{"compound": "YSc2AlN4", "space_group": "Cm", "system": "-1.5% biaxial strain in the (100) plane", "method": "PET-OMAD-S (machine-learned potential)", "volume per atom [Å^3/atom]": 11.1}
{"compound": "ordered Sn0.25Ge0.75Te", "space_group": "Cm, no. 8", "method": "DFT-PBEsol", "lattice parameter along the a axis [Å]": 7.442, "unit-cell edge length b [Å]": 4.220, "c-axis lattice parameter [Å]": 14.12, "density [g/cm³]": 6.455, "mean nearest-neighbour distance [Å]": 2.862, "conventional unit cell angle β [°]": 100.8}
{"compound": "WMoCo6", "space_group": "P-6m2", "system": "-1% uniaxial strain along [11-20]", "method": "MACE-MPA-0 (machine-learned potential)", "volume per atom [Å^3/atom]": 11.5}
{"compound": "cubic columbium carbide", "system": "+2.4% biaxial strain in the (001) plane", "method": "optB88-vdW", "calculated band gap Eg [eV]": 0.00, "lab value": "unstrained NbC (Fm-3m): band gap = 0 eV (a metal, no gap)"}
{"compound": "ordered Ta0.5Nb0.5N", "space_group": "Pmm2, no. 25", "system": "+1.5% shear strain between [100] and [001]", "method": "DFT-PBE", "D(E) averaged from about 0.2 eV below to about 0.2 eV above EF [states/eV per atom]": 0.063, "energy relative to the unstrained structure [meV/atom]": 1.776, "stress in shear [GPa]": 3.441}
{"compound": "SrTiGeO5", "space_group": "P21/c", "system": "+1.2% biaxial strain in the (001) plane", "method": "DFT-PBEsol", "lattice parameter along the a axis [Å]": 6.871, "unit-cell edge length b [Å]": 9.157, "c-axis lattice parameter [Å]": 7.213, "density [g/cm³]": 4.634, "mean nearest-neighbour distance [Å]": 1.865, "smallest first-neighbour distance of strontium [Å]": 2.458, "lab value": "SrTiGeO5 (P21/c): a = 6.785 Å (298 K, powder X-ray diffraction, on the paper's own axes)"}
{"compound": "Al3RhNi2", "space_group": "P4/mmm, no. 123", "method": "DFT-PBE", "wavenumber of the lowest-lying optical phonon at the Brillouin zone centre (negative if imaginary) [cm^-1]": 122.7}
{"compound": "CoMnLa", "space_group": "Imma, no. 74", "system": "+3% biaxial strain in the (001) plane", "method": "LDA (VWN)", "D(E) averaged from about 0.2 eV below to about 0.2 eV above EF [states/eV per atom]": 0.953, "spin polarisation in the vicinity of the Fermi level [%]": -13.93, "maximum spin magnetic moment on a single atom [Bohr magnetons]": 2.761}
{"compound": "In2SbAsSeTe5", "space_group": "Pm, no. 6", "system": "-2% biaxial strain in the (001) plane", "method": "PBE+D3(BJ)", "lattice parameter along the a axis [Å]": 7.043, "unit-cell edge length b [Å]": 4.082, "c-axis lattice parameter [Å]": 10.09, "density [g/cm³]": 6.725, "mean nearest-neighbour distance [Å]": 2.870, "smallest first-neighbour distance of tellurium [Å]": 2.763}
{"compound": "ordered Sc0.5Ga0.25Al0.25N", "space_group": "P3m1, no. 156", "system": "+1.6% biaxial strain in the (0001) plane", "method": "DFT-PBEsol", "out-of-plane strain ε⊥ for the (0001) orientation [%]": -1.905}
{"compound": "HfCdMgGeO6", "space_group": "R3, no. 146", "method": "SevenNet-0 (machine-learned potential)", "second-order elastic constant C44 [GPa]": 78.41, "νH": 0.298, "polycrystalline longitudinal sound velocity [km s⁻¹]": 6.244, "vt (polycrystal) [km s⁻¹]": 3.349, "elastic Debye temperature θD [K]": 494.9}
{"compound": "NiPtMn2", "space_group": "Cmmm, no. 65", "method": "DFT-PBEsol", "D(E) averaged from about 0.2 eV below to about 0.2 eV above EF [states/eV per atom]": 0.646, "average electron speed at the Fermi level [10⁵ m/s]": 3.870, "spin polarisation in the vicinity of the Fermi level [%]": -26.92, "maximum spin magnetic moment on a single atom [Bohr magnetons]": 3.478}
{"compound": "ordered Cd0.75Hg0.25S0.5Se0.5", "space_group": "Pmm2, no. 25", "system": "+0.75% biaxial strain in the (100) plane", "method": "PBE+D3(BJ)", "electron effective mass m* [m_0]": 0.05}
{"compound": "zincite (zinc monoxide)", "method": "SevenNet-l3i5 (machine-learned potential)", "energy relative to zinc blende [meV/atom]": -5.66}
{"compound": "ordered Hf0.75Zr0.25O2", "space_group": "P-42m, no. 111", "system": "-2.4% biaxial strain in the (001) plane", "method": "PET-MAD-S 1.6+D3(BJ) (machine-learned potential)", "wavenumber of the lowest-lying optical phonon at the Brillouin zone centre (negative if imaginary) [cm^-1]": 83.65}
{"compound": "PtCuAl", "space_group": "P3m1", "method": "EAM (force field)", "remark": "doubtful: it relaxed to a cell whose proportions differ from the given one's by over 8%", "wavenumber of the lowest-lying optical phonon at the Brillouin zone centre (negative if imaginary) [cm^-1]": 79.59}
{"compound": "NiPt2Rh", "space_group": "P3m1, no. 156", "method": "DFT-r2SCAN", "remark": "doubtful: it includes the strain energy of another functional's geometry", "E_form [eV per atom]": 0.02}
{"compound": "Pt7SmEu2Sb4", "space_group": "C2/m, no. 12", "method": "PBE+U", "lattice parameter along the a axis [Å]": 16.37, "unit-cell edge length b [Å]": 4.328, "c-axis lattice parameter [Å]": 10.58, "conventional unit cell angle β [°]": 125.0}
{"compound": "CrW3N4", "space_group": "P3m1, no. 156", "system": "on the lattice of W3MoN4", "method": "DFT-PBE", "spin polarisation in the vicinity of the Fermi level [%]": 1.80}
{"compound": "h-BN", "space_group": "P63/mmc", "system": "+2.25% shear strain between [11-20] and [1-100]", "method": "rev-vdW-DF2", "energy relative to the unstrained structure [meV/atom]": 4.822, "stress in shear [GPa]": 7.694}
{"compound": "AgBa2Sb", "space_group": "Fm-3m, no. 225", "system": "+1.12% shear strain between [110] and [001]", "method": "revPBE+D3(BJ)", "energy relative to the unstrained structure [meV/atom]": 0.324, "stress in shear [GPa]": 0.273}
{"compound": "aurous bromide (AuBr)", "system": "2D form, +6% uniaxial strain in its plane, at right angles to a shortest lattice vector", "method": "DFT-PBEsol", "lattice parameter along the a axis [Å]": 5.867, "unit-cell edge length b [Å]": 5.957, "distance between the outermost atomic planes [Å]": 4.008, "in-plane transverse strain [%]": -3.686}
{"compound": "CdHgSTe", "space_group": "Pmm2", "system": "+1% biaxial strain in the (001) plane", "method": "Stillinger-Weber (force field)", "volume per atom [Å^3/atom]": 29.3}
{"compound": "VMnC2", "space_group": "P-6m2, no. 187", "method": "MACE-MPA-0 (machine-learned potential)", "compression modulus [GPa]": 285}
{"compound": "MgCdCa2O4", "space_group": "P3m1", "method": "DFT-PBE", "calculated band gap Eg [eV]": 1.33}
{"compound": "Ga2InP3", "space_group": "Cmc2_1, no. 36", "system": "-1% uniaxial strain along [100]", "method": "PET-OMAD-S (machine-learned potential)", "energy relative to the unstrained structure [meV/atom]": 0.741, "σ (uniaxial, tension positive) [GPa]": -1.088}
{"compound": "RuRhCo2", "space_group": "P3m1", "method": "DFT-PBE", "D(E) averaged from about 0.2 eV below to about 0.2 eV above EF [states/eV per atom]": 1.040, "average electron speed at the Fermi level [10⁵ m/s]": 3.664, "spin polarisation in the vicinity of the Fermi level [%]": -10.55, "maximum spin magnetic moment on a single atom [Bohr magnetons]": 1.770}
{"compound": "Pb2CoZnO4", "space_group": "P4/mmm", "method": "PBE+U", "D(E) averaged from about 0.2 eV below to about 0.2 eV above EF [states/eV per atom]": 0.139, "spin polarisation in the vicinity of the Fermi level [%]": -8.99, "maximum spin magnetic moment on a single atom [Bohr magnetons]": 2.607}
{"compound": "lead silicofluoride (PbSiF6)", "space_group": "R-3, no. 148", "method": "HSE06@PBE", "calculated band gap Eg [eV]": 7.25}
{"compound": "3R-calcium digermanide", "method": "DFT-PBEsol", "volume per atom [Å^3/atom]": 23.4}
{"compound": "MoTaSe4", "space_group": "P-6m2", "method": "DFT (LDA)", "E_form [eV per atom]": -0.77}
{"compound": "SnCu2Ag", "space_group": "F-43m, no. 216", "method": "PET-OMAD-S (machine-learned potential)", "wavenumber of the lowest-lying optical phonon at the Brillouin zone centre (negative if imaginary) [cm^-1]": 96.41}